{"formula": "trigonal Al3As2Sb", "sg": "P3m1, no. 156", "xc": "PBE+D3(BJ)", "remark": "doubtful", "electron effective mass [m_e]": 0.11}
{"formula": "orthorhombic Ag5PS4Cl2", "sg": "Amm2, no. 38", "case": "+1% uniaxial deformation along [001]", "xc": "DFT (PBEsol)", "electron effective mass [m_e]": 0.22}
{"formula": "Pb3Co2Si4O14", "sg": "C2", "xc": "PBE+U", "formation energy [eV/atom]": -2.32}
{"formula": "rhombohedral GeSb2Se2Te2", "sg": "R-3m, no. 166", "xc": "revTPSS", "remark": "doubtful: it includes the strain energy of another functional's geometry", "formation energy [eV/atom]": 0.00}
{"formula": "NiAs-type MgTe", "sg": "P63/mmc", "xc": "r2SCAN meta-GGA", "remark": "without LO-TO splitting", "highest zone-center phonon [cm-1]": 307}
{"formula": "monoclinic GaAl5As6", "sg": "Pm, no. 6", "xc": "DFT (PBEsol)", "density [g/cm³]": 3.953, "mean distance to the nearest neighbour [Å]": 2.458, "lattice constant a [Å]": 6.952, "lattice constant b [Å]": 4.020, "lattice constant c [Å]": 9.834, "β of the conventional cell [°]": 90.05}
{"formula": "Pb2Si3C5", "sg": "Cm", "xc": "DFT (PBE)", "hole mass (harmonic mean over directions) [m_e]": 0.549}
{"formula": "orthorhombic TiO2", "sg": "Pnma, no. 62", "case": "(001) biaxial strain, ε = -3%", "xc": "DFT (PBEsol)", "lattice constant a [Å]": 5.751, "lattice constant b [Å]": 3.616, "lattice constant c [Å]": 9.320, "density [g/cm³]": 2.737, "mean distance to the nearest neighbour [Å]": 1.812, "shortest distance from Ti to its first shell of neighbours [Å]": 1.760, "experiment": "unstrained TiO2 (rutile, P42/mnm): density 4.25 g/cm³ (from X-ray cell)"}
{"formula": "trigonal MgZnSbI", "sg": "P3m1, no. 156", "case": "in the unit cell of MgZnAsI", "xc": "SevenNet-0 (machine-learned potential)", "elastic constant C11 [GPa]": 40.20, "elastic constant C12 [GPa]": 41.42, "elastic constant C13 [GPa]": 35.86, "elastic constant C33 [GPa]": 51.26, "elastic constant C44 [GPa]": -5.54}
{"formula": "SnGeSSe", "sg": "R3m", "xc": "DFT-LDA", "lowest optical phonon at the zone centre (negative if imaginary) [cm⁻¹]": 70.46}
{"formula": "orthorhombic Sc2Se3", "sg": "Pnma, no. 62", "case": "(100) biaxial strain, ε = +2%", "xc": "PET-OMat-S (machine-learned potential)", "energy relative to the unstrained cell [meV/atom]": 6.059, "mean in-plane stress, positive in tension [GPa]": 2.188}
{"formula": "TeSO6", "sg": "I4/mmm", "case": "at 7.5 GPa", "xc": "PET-OMAD-S (machine-learned potential)", "volume [Å³/atom]": 12.5}
{"formula": "tetragonal ZrAl", "sg": "P4/mmm, no. 123", "case": "+0.8% uniaxial deformation along [001]", "xc": "vdW-DF-C09", "density of states within about 0.2 eV of the Fermi level [states/eV per atom]": 0.752, "mean Fermi velocity [10⁵ m/s]": 4.896, "energy relative to the unstrained cell [meV/atom]": 0.372, "uniaxial stress, positive in tension [GPa]": 0.725}
{"formula": "Zn2Al5", "sg": "C2/m", "xc": "r2SCAN meta-GGA", "lattice constant a [Å]": 9.316, "lattice constant b [Å]": 2.843, "lattice constant c [Å]": 8.292, "density [g/cm³]": 4.037, "mean distance to the nearest neighbour [Å]": 2.776, "β of the conventional cell [°]": 95.56}
{"formula": "cubic ordered GaSb0.25As0.75", "sg": "P-43m, no. 215", "xc": "DFT (PBE)", "remark": "doubtful", "shear modulus (Hill average) [GPa]": 24.13, "Young's modulus (Hill average) [GPa]": 63.46, "elastic constant C11 [GPa]": 84.30, "elastic constant C12 [GPa]": 43.51, "elastic constant C44 [GPa]": 27.01, "Poisson's ratio (Hill average)": 0.315}
{"formula": "M'-YTaO4", "sg": "P2/c, no. 13", "xc": "DFT (PBE)", "shortest distance from Ta to another atom [Å]": 1.881}
{"formula": "orthorhombic PbZrO3", "sg": "Amm2, no. 38", "xc": "r2SCAN meta-GGA", "energy relative to the Pbam structure [meV/atom]": 7.80}
{"formula": "monoclinic YSc5GaN7", "sg": "Cm, no. 8", "xc": "PET-OMAD-S+D3(BJ) (machine-learned potential)", "remark": "without LO-TO splitting", "highest zone-center phonon [cm-1]": 667}
{"formula": "InN", "xc": "DFT (PBE)", "remark": "without LO-TO splitting", "highest zone-center phonon [cm-1]": 538, "experiment": "InN (F-43m): highest zone-centre phonon 457 cm⁻¹ (film, Raman scattering)"}
{"formula": "hexagonal TaVN2", "sg": "P-6, no. 174", "case": "+1.5% [0001] uniaxial strain, lateral dimensions fixed", "xc": "DFT (PBE)", "energy relative to the unstrained cell [meV/atom]": 4.133, "uniaxial stress, positive in tension [GPa]": 8.871}
{"formula": "open-framework Si (Si24)", "xc": "MACE-MPA-0 (machine-learned potential)", "volume [Å³/atom]": 21.7, "experiment": "Si (Fd-3m): volume 20.02 Å³/atom (298 K, diffraction)"}
{"formula": "cubic Mn6Os7Ga16", "sg": "Fm-3m, no. 225", "xc": "DFT (PBE)", "lattice constant a [Å]": 12.08}
{"formula": "trigonal PbZnSb4O12", "sg": "P-31m, no. 162", "xc": "SevenNet-l3i5 (machine-learned potential)", "remark": "without LO-TO splitting", "highest zone-center phonon [cm-1]": 643}
{"formula": "BiScO3", "sg": "P4mm", "case": "at 12 GPa", "xc": "DFT (PBEsol)", "change in volume [%]": -10.95}
{"formula": "orthorhombic SnGeSi2O8", "sg": "Immm, no. 71", "xc": "DFT (PBEsol)", "longest distance from Si to its first shell of neighbours [Å]": 1.860}
{"formula": "orthorhombic PdPtSn8", "sg": "C222, no. 21", "case": "+3% uniaxial deformation along [100]", "xc": "DFT-LDA", "remark": "doubtful", "density of states within about 0.2 eV of the Fermi level [states/eV per atom]": 0.413}
{"formula": "Mo2ZrTiN4", "sg": "Pmm2", "xc": "r2SCAN meta-GGA", "remark": "doubtful: it includes the strain energy of another functional's geometry", "formation energy [eV/atom]": -1.09}
{"formula": "BaSrHf2O6", "sg": "Pmm2", "case": "+3.6% uniaxial strain along [001]", "xc": "PET-OMAD-S (machine-learned potential)", "energy relative to the unstrained cell [meV/atom]": 11.62, "uniaxial stress, positive in tension [GPa]": 7.266}
{"formula": "orthorhombic RuTaO4", "sg": "Cmmm, no. 65", "xc": "MACE-MPA-0 (machine-learned potential)", "shear modulus (Hill average) [GPa]": 62.00, "Young's modulus (Hill average) [GPa]": 168.6}
{"formula": "rhombohedral ordered Ge0.1Si0.9", "sg": "R3m, no. 160", "xc": "DFT (PBE)", "formation energy [eV/atom]": 0.01}
{"formula": "GeSnO4", "sg": "Cmmm", "case": "+3% uniaxial strain along [010]", "xc": "DFT-LDA", "volume [Å³/atom]": 10.6}
{"formula": "4H-SiC", "sg": "P63mc", "case": "started as P63mc", "xc": "PBE0+D3(BJ)-ATM", "calculated smallest direct gap [eV]": 5.131, "experiment": "SiC (cubic, F-43m): smallest direct gap 6.0 eV (300 K)"}